DFT results

HSE06@PBE predicts that K3BrI2 (P4/mmm) has a theoretical E_gap of 4.2 eV.
SevenNet-l3i5+D3(BJ) (machine-learned potential) gives ordered Hg0.5Cd0.5S (P6_3mc) (+0.75% shear strain between [0001] and [11-20]) a total energy per atom referenced to zero strain of 0.044 meV per atom and a shear stress σ_s of 0.075 GPa.
PBE+D3(BJ) predicts that Cu2Cd3Sn3O8 (P4mm) has a mass per unit volume of 6.960 g/cm^3, a mean nearest-neighbour (NN) spacing of 2.141 Å, a lattice parameter along the a axis of 3.856 Å, a c of 15.22 Å and an average distance from the Cu site to its 4 nearest neighbors of 1.959 Å.
PBEsol gives Li3Co2VO6 (C2/m) a largest single-site spin moment (m_max) of 1.497 Bohr magnetons.
PET-OMAD-S (machine-learned potential) predicts that GaBP2 (P-4m2) has a stiffness matrix element C44 of 86.78 GPa, a VRH Poisson's ratio of 0.244, an estimated Vickers hardness (empirical correlation) of 10.69 GPa, a v_L (polycrystal) of 7.381 km/s, a transverse sound velocity v_t of the polycrystalline aggregate of 4.295 km/s and an elastic-constant Debye temperature T_D of 570.0 K.
HSE06@PBE predicts that a sheet of WSSe has a theoretical E_gap of 2.4 eV.
RPBE gives La2ScTiO6 (P4/mmm) (at 2 GPa) (remark: doubtful) a largest single-site spin moment (m_max) of 0.315 Bohr magnetons.
r2SCAN predicts that gold (Im-3m) has a volume of 18 Å³ per atom. In the lab, Au (Fm-3m) shows a volume of 16.96 Å³/atom (diffraction).